{"formula": "Sc2SbS", "sg": "Pnma", "case": "(001) surface, 19.6 Å film", "xc": "PBEsol", "surface energy [J/m²]": 1.51}
{"formula": "BaAu3Si", "sg": "C2/m", "case": "Hf_{Ba}, 1 in 6", "xc": "MACE-MPA-0 (machine-learned potential)", "substitution energy [eV]": 2.31}
{"formula": "YPtAl(010)", "sg": "Pnma", "case": "6.6 Å film", "xc": "r2SCAN", "work function [eV]": 3.95}
{"formula": "orthorhombic perovskite zinc metagermanate", "case": "Ti_{Ge}, 1 in 8", "xc": "HSE06", "lattice constant a [Å]": 5.091, "lattice constant b [Å]": 7.324, "lattice constant c [Å]": 5.002, "mean distance from the doped site to its 6 nearest neighbours [Å]": 1.945, "change in volume per atom [%]": 0.864}
{"formula": "Ag3AsS4", "sg": "Pmn21", "case": "Sb substituting for Ag (site 1 of 2), 1 in 12", "xc": "evGW0@r²SCAN", "calculated widest gap near the Fermi level [eV]": 1.933, "calculated gap between filled and empty levels [eV]": 1.933}
{"formula": "Y2PTe", "sg": "Cmcm", "xc": "PET-MAD-S 1.6 (machine-learned potential)", "volume [Å³ per atom]": 26.3}
{"formula": "gamma-zirconium monohydride", "xc": "r²SCAN+rVV10", "calculated band gap [eV]": 0.00}
{"formula": "Si3GeSn2", "sg": "P3m1", "case": "As_{Sn} (site 1 of 4), 1 in 12", "xc": "PBEsol", "density of states within about 0.4 eV of the Fermi level [states/eV per atom]": 0.202}
{"formula": "Mg2Mn2TeSe3", "sg": "Fmm2", "xc": "WC", "remark": "not the ground state", "largest spin moment on one atom [μB]": 4.219}
{"formula": "InGa5P4As2", "sg": "C222", "case": "Zn_{Ga} (site 1 of 3), 1 in 10", "xc": "r2SCAN", "lattice constant a [Å]": 5.580, "lattice constant b [Å]": 16.90, "lattice constant c [Å]": 5.564, "mean distance from the doped site to its 4 nearest neighbours [Å]": 2.411, "change in volume per atom [%]": -0.279}
{"formula": "Rh4CoAl5", "sg": "P4/mmm", "xc": "SevenNet-0 (machine-learned potential)", "bulk modulus [GPa]": 188}
{"formula": "InGaAlP3(110)", "sg": "Cmc21", "case": "11.6 Å film", "xc": "PBEsol", "ionization energy [eV]": 5.43}
{"formula": "Mo2VSnS8", "sg": "P3m1", "case": "neutral Va_{Mo} (site 2 of 2), 36-atom cell, from the pure elements", "xc": "HSE06", "remark": "doubtful: it includes the strain energy of another functional's geometry", "formation energy [eV]": 6.37}
{"formula": "In2AlAs2Sb", "sg": "Cm", "xc": "PBEsol", "shear modulus (Hill average) [GPa]": 27.27, "Young's modulus (Hill average) [GPa]": 70.14, "Poisson's ratio (Hill average)": 0.286, "Vickers hardness (empirical estimate) [GPa]": 4.117, "longitudinal speed of sound in a polycrystal [km/s]": 4.190, "transverse speed of sound in a polycrystal [km/s]": 2.293}
{"formula": "CaAuAgIn", "sg": "F-43m", "case": "(110) surface, 9.8 Å film", "xc": "LDA", "work function [eV]": 3.47}
{"formula": "Y2PtIn(110)", "sg": "P4/mmm", "case": "7.5 Å film", "xc": "PBEsol", "surface energy [J/m²]": 1.10}
{"formula": "Ir7Cu", "sg": "Fm-3m", "case": "neutral Ir_{Cu}, 32-atom cell, Ir-rich", "xc": "r2SCAN", "formation energy [eV]": -0.34}
{"formula": "Hf4S3Se4Te", "sg": "Pm", "case": "neutral v_{S} (site 2 of 3), 24-atom cell, from the pure elements", "xc": "TM", "remark": "doubtful: it includes the strain energy of another functional's geometry", "formation energy [eV]": 4.40}
{"formula": "SnF3", "sg": "Fm-3m", "case": "Pb substituting for Sn (site 2 of 2), 1 in 8", "xc": "PBEsol", "calculated widest gap near the Fermi level [eV]": 2.780, "calculated gap between filled and empty levels [eV]": 2.780}
{"formula": "Ba2LaPd4Sn3", "sg": "P-4m2", "case": "neutral Pd vacancy (site 3 of 3), 30-atom cell", "xc": "r2SCAN", "density of states within about 0.4 eV of the Fermi level [states/eV per atom]": 0.610}
{"formula": "Ca2RhPdSn4", "sg": "Amm2", "xc": "PBEsol", "lattice constant a [Å]": 7.460, "lattice constant b [Å]": 4.365, "lattice constant c [Å]": 10.89}
{"formula": "CuAu-ordered copper indium selenide", "xc": "PET-MAD-S 1.6 (machine-learned potential)", "volume [Å³ per atom]": 24.6, "lab value": "CuInSe2 (I-42d): volume 24.24 Å³/atom (diffraction)"}
{"formula": "WCu6Ni", "sg": "P4/mmm", "xc": "MACE-MPA-0 (machine-learned potential)", "volume [Å³ per atom]": 12.3}
{"formula": "Pt2NiCuAl6", "sg": "P3m1", "xc": "MACE-MPA-0 (machine-learned potential)", "formation energy [eV per atom]": -0.70}